At the MVS level, Rh2CoSn in I4/mmm shows a total magnetic moment per atom of 0.66 μB per atom. Experimentally, Rh2CoSn (I4/mmm) has a saturation moment per atom of 0.61 μB.